Simulation summary

CuAlSTe (#40) by HSE06 → lattice parameter a 8.107 angstrom, unit cell dimension b 8.107 angstrom, c 11.19 angstrom, D<sub>calc</sub> 4.520 g/cc, nearest-neighbor distance averaged over all atoms 2.389 angstrom, avg. distance from Te to its 4 NNs 2.593 angstrom
RuIrCu2Al8 (P422), neutral Cu vacancy (next to 8 Al and 2 Ir), 48-atom cell, from the pure elements by MACE-MPA-0 (machine-learned potential) → formation enthalpy 1.23 eV
Cs<sub>3</sub>KNiO<sub>4</sub> (#8) by HSE06 → calculated VBM–CBM gap 1.54 eV
Ta<sub>2</sub>RuPt (#12) by HSE06 → calculated VBM–CBM gap 0.00 eV
Ta<sub>3</sub>WMo<sub>2</sub> (110) (#123), 4.5 Å film by PBEsol → surface energy per unit area 3.05 J m-2
1T-SnSe2 (P-3m1) by HSE06 → calculated maximum gap around the Fermi energy 1.329 eV, calculated HOMO-LUMO energy gap ΔE<sub>HL</sub> 1.329 eV [experiment: band gap = 1.23 eV (piezoreflectance and absorption)]
Ca<sub>2</sub>Pt<sub>3</sub>Cu (#166), neutral vacancy on the copper sublattice, 24-atom cell by r2SCAN+rVV10 → electronic density of states near the Fermi level (within about 0.4 eV) 0.478 states/eV per atom
Sc<sub>2</sub>Nb<sub>2</sub>Fe<sub>2</sub>Si<sub>3</sub>Ge (#8) by PBEsol → volume 15.1 Å3/atom
Ti2Mo3Si4 (P21/c), Bi substituting for Si (next to 4 Mo, 1 Si and 4 Ti), 1 in 16 by vdW-DF2 (remark: doubtful: it includes the strain energy of another functional's geometry) → energy of substitution 3.24 eV
HfCoNiGa (110) (#216), 6.3 Å film by HSE06 → electronic density of states near the Fermi level (within about 0.2 eV) 0.274 states/eV per atom, spin polarization near the Fermi level 5.46 %, highest spin magnetic moment among all atomic sites 1.721 μ_B
Mg<sub>4</sub>IrPtSi<sub>2</sub> (#187) by vdW-DF2 → electronic density of states near the Fermi level (within about 0.4 eV) 0.179 states/eV per atom
Ti<sub>3</sub>Pt<sub>4</sub>Si<sub>4</sub> (#12), neutral vacancy on the silicon sublattice (next to 2 Pt, 1 Si and 6 Ti), 33-atom cell, from the pure elements by HSE06 (remark: doubtful: it includes the strain energy of another functional's geometry) → formation enthalpy 2.82 eV
Zr<sub>2</sub>Rh<sub>2</sub>SbAs (#115) by HSE06 → VRH shear modulus G 70.95 GPa, VRH-averaged elastic modulus E 185.3 GPa, E<sub>mix</sub> (ref. ZrRhSb and ZrRhAs, both F-43m) 23.62 meV per atom, isotropic Poisson ratio (VRH) 0.306, longitudinal wave velocity of the polycrystalline aggregate 5.524 km/s, aggregate shear-wave velocity V<sub>S</sub> 2.921 km/s
Re<sub>3</sub>SnS<sub>4</sub>Te<sub>4</sub> (#160) by PBEsol → electronic density of states near the Fermi level (within about 0.4 eV) 0.408 states/eV per atom
Sc<sub>2</sub>MnFeCGe<sub>2</sub> (#8) by PET-OMat-S (machine-learned potential) → VRH shear modulus G 51.68 GPa, VRH-averaged elastic modulus E 136.3 GPa, isotropic Poisson ratio (VRH) 0.319, longitudinal wave velocity of the polycrystalline aggregate 5.791 km/s, aggregate shear-wave velocity V<sub>S</sub> 2.986 km/s, Debye temperature from elastic constants 406.8 K
La<sub>5</sub>Ga<sub>2</sub> (001) (#15), 4.3 Å film by r2SCAN → WF 2.80 eV